Computed values

With r2SCAN+rVV10, we obtain for NaInTe2 (space group I-42d) a calculated band gap of 1.77 eV.
With r2SCAN+rVV10, we obtain for Ta3VTe2 (space group P4mm) (no spin) a volume of 20.8 Å³ per atom.
Experiment gives CrB2 (P6/mmm) a density of 5.2 g/cm³ (ceramic, bulk density). Calculations on CrB2 (chromium diboride) (space group R-3m) with DFT (r2SCAN) yield a density of 5.26 g/cm³, an energy above competing phases of 13 meV/atom, a cohesive energy of 5.63 eV/atom and a states at Fermi level of 0.33 per eV per atom.
Experimentally, MnInO3 (P63cm) has an ordered moment of 3.25 μB (for Mn, at 1.5 K, by neutron diffraction, on a powder). Calculations on MnInO3 (space group Pnma) with r2SCAN+U yield a largest atomic moment of 3.38 μB, a magnetisation of 0.86 T and a lead of parallel spins over the best other order of 8 meV per magnetic atom.
Calculations on the copper zinc titanium sulfide Cu2ZnTiS4 (space group Pma2) with hybrid DFT (HSE06) yield a calculated band gap of 2.85 eV.
With DFT (r2SCAN), we obtain for intermetallic Mn3Al (space group Fm-3m) a shear modulus of 42 GPa and a Young's modulus of 109 GPa.
Experiment gives Li2CO3 (monoclinic, C2/c) a density of 2.11 g/cm³ (298 K). With DFT (r2SCAN), we obtain for Li2CO3 (lithium carbonate) (space group Cmc2_1) a density of 2.18 g/cm³, an energy above competing phases of 26 meV/atom and a cohesive energy of 5.21 eV/atom.
Calculations on ThNI (thorium nitride iodide) (space group P4/nmm) with vdW-DF-cx yield a volume of 25.4 Å³ per atom.
With DFT (r2SCAN), we obtain for intermetallic Lu2YFe3Al3 (space group R-3m) a formation energy of -0.31 eV per atom.
Calculations on titanite-type CaSi2O5 (space group C2/c) with hybrid DFT (HSE06) yield a magnetic moment of 0.00 μB per atom.
With a study of an altermagnet's splitting in HSE06 (with r2SCAN's k-mesh correction), we obtain for BaTbCuO2(BO3) (space group P4bm) (remark: from a coarse k-mesh) a mean altermagnetic splitting in HSE06 of 0.016 eV.
With DFT (r2SCAN), we obtain for intermetallic MgZrAu2 (space group Fm-3m) a magnetic moment of 0.00 μB per atom.